First-principles data

[GGA-PBE] InSc2AlO6 [Cm]: electron effective mass = 0.42 electron masses
[GGA-PBE] orthorhombic PbCa3F8 [Cmmm], O on the F site (O(F)) (next to 3 Ca, 6 F and 1 Pb), 1 out of 16: substitution energy = 3.7 eV
[GGA-PBEsol] tetragonal In3Ru (0 0 1) surface [P42/mnm], slab thickness = 7.2 Å: work function = 4.2 eV
[HSE06@PBE] trigonal BAs [P3m1], atomically thin sheet, 2-layer-thick film: electron affinity = 4.0 eV
[GGA-PBEsol] Ga4In2Se3S3, atomically thin sheet (remark: doubtful): ionization energy = 6.1 eV
[MACE-MPA-0 (machine-learned potential)] NiRhCuAl [Pmm2], (110) surface, 8.6 Å film: surface energy = 1.3 J/m²
[GGA-PBE] tetragonal ZnCd2Te3 [I-4m2], Mn on the Zn site (Mn(Zn)), 1 out of 5 (remark: doubtful): net spin moment of the cell = 5 μB
[GGA-PBE] NaCl-type LiBr, neutral Br vacancy (V(Br)), supercell size: 54 atoms, chemical potential limit: Li-rich: formation energy = 0.9 eV
[rev-vdW-DF2] monoclinic PtSSe [P21/m], neutral S vacancy (V(S)), 24-atom cell, μ_i = μ_i(pure element) (remark: doubtful: it includes the strain energy of another functional's geometry): formation energy = 2.0 eV
[r²SCAN] m-HfO2 (0 0 1) surface, slab thickness = 13.2 Å: surface energy = 1.7 J/m²
[GGA-PBE] β-FeB (0 0 1) surface, slab thickness = 8.0 Å: mean distance to the nearest neighbour = 1.917 Å, distance between the film's outermost nuclei = 7.018 Å, shortest distance between two atoms = 1.662 Å
[GGA-PBEsol] rhombohedral AlGaO3 [R32], F on the O site (F(O)) (site 2 of 2), dopant: F, 16.7%: calculated widest gap near the Fermi level = 1.956 eV, calculated gap between filled and empty levels = 0.000 eV; vs expt.: AlGaO3 (alloy, R-3c): band gap 6.45 eV (film, XPS energy-loss onset)
[GGA-PBEsol] CuInO2 [R3m]: calculated band gap = 0.0 eV
[GGA-PBE] rhombohedral ScLuY2O6 [R3]: volume = 14 Å³ per atom
[r2SCAN+D3(BJ)] Bi2InSbTe6 [Pm], sheet, 2 layers: mean distance to the nearest neighbour = 3.001 Å, height between the outermost atoms = 17.81 Å, mean spacing of the layers = 10.38 Å
[GGA-PBEsol] rock-salt BiSc (0 0 1) surface, slab thickness = 14.9 Å: work function = 4.2 eV
[GGA-PBE] orthorhombic Nb5TaN6 [Pmm2], neutral Ta-on-Nb antisite (Ta(Nb)) (site 1 of 3), 24-atom cell, μ_i = μ_i(pure element): formation energy = 0.0 eV
[EAM (force field)] trigonal NiAl2 (11-20) surface [P-3m1], slab thickness = 5.6 Å: surface energy = 1.5 J/m²
[PW91] monoclinic PtIrSi2 (0 1 0) surface [P21/m], slab thickness = 3.5 Å: surface energy = 1.5 J/m²
[SCAN] monoclinic Al2Se3 (0 1 0) surface [Cc], slab thickness = 10.0 Å: ionization energy = 6.2 eV
[GGA-PBEsol] L10 InMg: volume = 22 Å³ per atom; vs expt.: volume 23.03 Å³/atom (diffraction)
[DFT-LDA] W2MoSi6 [Fmmm], neutral Si vacancy (next to 1 Mo, 5 Si and 4 W), 27-atom cell, from the pure elements (remark: doubtful: it includes the strain energy of another functional's geometry): formation energy = 3.3 eV
[GGA-PBEsol] ordered BiSbSe1.5Te1.5, Cl on the Te site (Cl(Te)) (site 2 of 3) in a sheet, 1 out of 6 (remark: doubtful): net spin moment of the cell = 0.314 μB, largest spin moment on one atom = 0.025 μB
[GGA-PBE] monoclinic B3Al2As5 [C2]: calculated smallest direct gap = 1.617 eV